Simulation summary

We ran r2SCAN on Si₅CGe₄ (No. 160) (+2% axial strain in the [0001] direction) and found that its mean atomic volume is 19.3 A^3/atom.
We ran PBE on ordered SnSe₀.₂₅Te₀.₇₅ (No. 123) (under biaxial strain of -4.5% in the (001) plane) and found that its mean atomic volume is 29.3 A^3/atom.
We ran MACE-MPA-0 (machine-learned potential) on ordered Sn₀.₁₂₅Si₀.₃₇₅Ge₀.₅ (No. 156) and found that its mean atomic volume is 23.5 A^3/atom.
Experimentally, unstrained Zr3Ag (P4/mmm) has a volume of 20.78 Å³/atom (diffraction). We ran r2SCAN on Zr₃Ag (No. 221) (under biaxial strain of -0.5% in the (001) plane) and found that its mean atomic volume is 21.2 A^3/atom.
When HfVO4 (Cmmm) is calculated with PET-OMat-S (machine-learned potential), the mean atomic volume is 11.5 A^3/atom.
We ran r2SCAN on Li₂PdAg (No. 225) and found that its mean atomic volume is 14.1 A^3/atom.
When Pb₃Zn₃SSe₅ (No. 156) is calculated with RPBE, the mean atomic volume is 31.3 A^3/atom.
We ran PBE on ordered NbAs₀.₂₅P₀.₇₅ (No. 43) and found that its mean atomic volume is 16.5 A^3/atom.
When Ge3Si11 (Imm2) (at 3 GPa) is calculated with PBEsol, the mean atomic volume is 19.9 A^3/atom.
When InGa₃Sb₂N₆ (No. 156) is calculated with PET-OMAD-S (machine-learned potential), the mean atomic volume is 14.1 A^3/atom.
When Au₃CuSn₄ (No. 12) is calculated with optB88-vdW, the mean atomic volume is 22.9 A^3/atom.
When TaNb2P3 (Immm) is calculated with PET-MAD-S 1.6 (machine-learned potential), the mean atomic volume is 16.5 A^3/atom.